chalcopyrite copper indium disulfide (space group I$\bar{4}$2d) by HSE03 → calculated E$_{g}$ (direct) 1.095 eV [measured: band gap 1.5 eV (tetragonal, direct)]
NbOI2 (space group C2/m) by DD-r²SCANH → calculated E$_{g}$ (direct) 1.732 eV
CsK$_{2}$Cu$_{3}$C$_{6}$ (space group C2/m) by vdW-DF → calculated E$_{g}$ (direct) 2.155 eV
Ge$_{2}$SSe (space group Pmn2$_{1}$), biaxial ε$_{∥}$ = +1.6%, (010) plane by HSE06@PBE → calculated E$_{g}$ (direct) 1.854 eV [measured: unstrained Ge2SSe (alloy, Pnma): smallest direct gap 1.38 eV (polarised absorption and photoreflectance)]
KLaHf2O6 (space group Amm2) by SCAN → calculated E$_{g}$ (direct) 4.292 eV
Ba$_{3}$SSe$_{2}$ (space group P$\bar{3}$m1), biaxial ε$_{∥}$ = +1%, (11$\bar{2}$0) plane by r²SCAN → calculated E$_{g}$ (direct) 2.578 eV
C$_{2}$H$_{9}$N$_{11}$O$_{8}$ (space group C2/c), at a pressure of 0.5 GPa by DD-r²SCANH → calculated E$_{g}$ (direct) 6.444 eV
thiourea (thiocarbamide) (space group Pnma) by r²SCAN+D4 → calculated E$_{g}$ (direct) 3.755 eV